{"compound": "MoNbS4", "space_group": "P-6m2, hexagonal", "method": "GFN1-xTB (tight binding)", "average volume per atom [Å3/atom]": 17.0}
{"compound": "chalcopyrite zinc tin arsenide", "space_group": "I-42d, tetragonal", "method": "PET-OMat-S (machine-learned potential)", "average volume per atom [Å3/atom]": 26.3, "experiment": "volume 25.04 Å³/atom (diffraction)"}
{"compound": "Co3Ni2Si10", "space_group": "Immm", "system": "+2.4% uniaxial strain along [100]", "method": "GFN1-xTB (tight binding)", "average volume per atom [Å3/atom]": 14.2}
{"compound": "LiF2H", "space_group": "R-3m, rhombohedral", "system": "(0001) biaxial strain, ε = -1%", "method": "PET-OMat-S (machine-learned potential)", "average volume per atom [Å3/atom]": 8.6}
{"compound": "K2PtCl6-type WRb2Cl6", "method": "revPBE", "average volume per atom [Å3/atom]": 32.1, "experiment": "volume 27.42 Å³/atom (293 K, diffraction)"}
{"compound": "SnSi3O8", "space_group": "R3m, rhombohedral", "method": "MACE-MPA-0 (machine-learned potential)", "average volume per atom [Å3/atom]": 19.8}
{"compound": "Cu2TiCo", "space_group": "Pmmm, orthorhombic", "method": "MACE-MPA-0 (machine-learned potential)", "average volume per atom [Å3/atom]": 12.8}
{"compound": "Mo3WNbTa3", "space_group": "Cmm2, orthorhombic", "system": "(001) biaxial strain, ε = +1%", "method": "AM05", "average volume per atom [Å3/atom]": 16.5}
{"compound": "willemite-II silicon nitride", "method": "DFT (PBE)", "average volume per atom [Å3/atom]": 9.8, "experiment": "Si3N4 (P63/m): volume 10.39 Å³/atom (150 K, diffraction)"}
{"compound": "Al4PAs3", "space_group": "Pmm2", "system": "+3% biaxial strain in the (001) plane", "method": "DFT (PBEsol)", "average volume per atom [Å3/atom]": 22.9}
{"compound": "nickel disilicide", "space_group": "I4/mcm, tetragonal", "system": "(001) biaxial strain, ε = +0.8%", "method": "GFN1-xTB (tight binding)", "average volume per atom [Å3/atom]": 14.6, "experiment": "unstrained NiSi2 (Fm-3m): volume 13.17 Å³/atom (diffraction)"}
{"compound": "ReW3Se2Te6", "space_group": "Pm, monoclinic", "method": "PBE+D3(BJ)", "average volume per atom [Å3/atom]": 23.7}